| formula | symmetry | observed | theory | remark | formation energy [eV atom⁻¹] |
|---|---|---|---|---|---|
| Co₄CuSe₈ | F-43m, no. 216 | - | MACE-MPA-0 (machine-learned potential) | - | -0.31 |
| SrCu₂Sn | R-3m, no. 166 | - | r2SCAN-L | doubtful: it includes the strain energy of another functional's geometry | -0.26 |
| Sc3TiNiPd3 | C2/c | - | PET-OMat-S (machine-learned potential) | - | -0.68 |
| Sc3Au2Cu | P4/mmm | - | rev-vdW-DF2 | doubtful: it includes the strain energy of another functional's geometry | -0.66 |
| Ti₂V₃Al | Amm2, no. 38 | - | PET-MAD-S 1.6 (machine-learned potential) | - | -0.10 |
| Ir₃Pt | I4/mmm, no. 139 | - | hybrid DFT (HSE06) | doubtful: it includes the strain energy of another functional's geometry | 0.08 |
| Ca₆SeTe₅ | C2/m, no. 12 | - | DFT (r2SCAN) | - | -1.98 |
| MnAgZn | P4/nmm, no. 129 | - | r2SCAN+rVV10 | doubtful: a missing or small moment may come from starting with too little spin, or none | 0.14 |
| Ti₂CoNi₂Si₄ | P3m1, no. 156 | - | OFR2 | doubtful: it includes the strain energy of another functional's geometry | -0.63 |
| BaPbHfNbO₆ | F-43m, no. 216 | - | DFT (r2SCAN) | - | -2.96 |
| NbPt₃ | I4/mmm, no. 139 | - | vdW-DF3-opt2 | doubtful: it includes the strain energy of another functional's geometry | -0.67 |
| KInIBr₂ | P1, no. 1 | - | PET-OMAD-S+D3(BJ) (machine-learned potential) | - | -1.30 |
| SnPbSi₄CGe₅ | R3, no. 146 | - | DFT-PBEsol | - | 0.29 |
| Mo₄InGeC₂ | P-6m2, no. 187 | - | hybrid DFT (HSE06) | doubtful: it includes the strain energy of another functional's geometry | -0.05 |
| Ti3B3N | Cmcm | - | DFT (r2SCAN) | - | -1.30 |
| Al₅B₂N₇ | R3m, no. 160 | - | MS2 | doubtful: it includes the strain energy of another functional's geometry | -1.22 |
| BaLaNi2As2 | P-3m1 | - | DFT (r2SCAN) | - | -1.02 |
| Ru₄CoAl₅ | P4/mmm, no. 123 | - | DFT (r2SCAN) | - | -0.68 |
| MnFe₂Co₃ | P4/mmm, no. 123 | - | DFT-PBEsol | - | -0.01 |
| Ti₄FeNi | Cmmm, no. 65 | - | DFT (LDA) | doubtful: it includes the strain energy of another functional's geometry | -0.26 |
| YRhNiB₂C | I-4m2, no. 119 | - | MACE-MPA-0 (machine-learned potential) | - | -0.61 |
| Pd4Cu3In2 | C2/m | - | DFT-PBEsol | - | -0.31 |
| CaGeO3 wollastonite | P-1 | formation enthalpy -1280 kJ/mol (298 K, thermochemical tables) | BEEF-vdW | doubtful: it includes the strain energy of another functional's geometry | -2.39 |
| TaNb2WO8 | Imm2 | - | r2SCAN+D3(BJ) | - | -2.36 |
| Sn2Ge3Te5 | R3m | - | DFT (LDA) | - | -0.17 |
| RbO₈ | P-1, no. 2 | - | rVV10 | - | -0.48 |
| Y₂Pt₃Cu | P6₃/mmc, no. 194 | - | SevenNet-l3i5 (machine-learned potential) | - | -0.97 |
| Cu₄SiGe | Imma, no. 74 | - | SCAN+rVV10 | doubtful: it includes the strain energy of another functional's geometry | 0.02 |
| Ge₃C₂ | Imm2, no. 44 | - | hybrid DFT (HSE06) | doubtful: it includes the strain energy of another functional's geometry | 0.50 |
| Ti₂Mo₂AlC₃ | P3m1, no. 156 | - | hybrid DFT (HSE06) | - | -0.56 |
| Hf₂Al₅Ga | C222, no. 21 | - | DFT-PBEsol | - | -0.40 |
| W₄ReS₉Te | Cm, no. 8 | - | HSE06+D3(BJ) | - | -0.80 |